Task: estimate the r²SCAN result for monoclinic Ti4GaAl (C2/m).
Answer: plasma frequency ω_p 3.12 eV, root-mean-square Fermi velocity 3.73 ×10⁵ m/s, bulk resistivity × electron mean free path 20.5 ×10⁻¹⁶ Ω m², lowest plasma frequency ω_p 2.20 eV, maximum plasma frequency 4.12 eV and electrical resistivity times electron mean free path (ρ·λ) for transport along the best axis 13.4 ×10⁻¹⁶ Ω m²

Q: What does r2SCAN+U give for trigonal KNpVCl6 (P-31c)?
A: The saturation magnetisation μ_0M_s is 0.30 T.

Task: estimate the r²SCAN result for monoclinic Co2Pd8Pt (C2/m).
Answer: Co-projected spin moment magnitude from a calculation with spin-orbit coupling 2.33 μB, Pd-projected spin moment magnitude from a calculation with spin-orbit coupling 0.29 μB, Pt-projected spin moment magnitude from a calculation with spin-orbit coupling 0.26 μB and net spin moment μ_S from a spin-orbit calculation 6.98 μB per formula unit

Task: estimate the r²SCAN result for monoclinic CaLa2RuO6 (P21/c).
Answer: calculated minimum direct band gap 0.57 eV

Task: estimate the r²SCAN result for triclinic La8RuAu2C (P-1).
Answer: plasma frequency ω_p 1.81 eV, root-mean-square Fermi velocity 2.17 ×10⁵ m/s, bulk resistivity × electron mean free path 35.1 ×10⁻¹⁶ Ω m², lowest plasma frequency ω_p 1.63 eV, maximum plasma frequency 2.00 eV and electrical resistivity times electron mean free path (ρ·λ) for transport along the best axis 29.3 ×10⁻¹⁶ Ω m²

Q: What does HSE give for Ba2In2O5 (Ima2)?
A: The calculated band gap E_g is 2.19 eV.
When Ba2In2O5 (Ima2) is measured, the optical gap is 2.94 eV (at an unstated temperature, by diffuse reflectance spectroscopy, on a polycrystal).

Q: What does r²SCAN give for hexagonal CeFeGeH2 (P63/mmc)?
A: The nearest-neighbour bond length d(Fe–H) is 1.63 angstrom, the nearest-neighbour bond length d(Fe–Ge) is 2.41 angstrom and the nearest-neighbour bond length d(Ce–H) is 2.47 angstrom.

Q: What does r²SCAN give for Cr3AlB4 (Pmmm) (remark: metallic, and in good metals electrons carry most of the heat)?
A: The B/G ratio is 1.15, the speed of sound (longitudinal) is 9.46 km/s, the transverse wave speed c_T is 6.00 km/s, the mean sound velocity v_m is 6.60 km/s, the Debye temperature θ_D is 955 K and the κ_min is 2.8 W/(m K).